First-principles data

We ran vdW-DF-C09 on rock-salt InAs in Fm-3m (at 1 GPa) and found that its volume is 23.1 A^3/atom. When InAs (F-43m) at ambient pressure is measured, the volume is 27.79 Å³/atom (diffraction).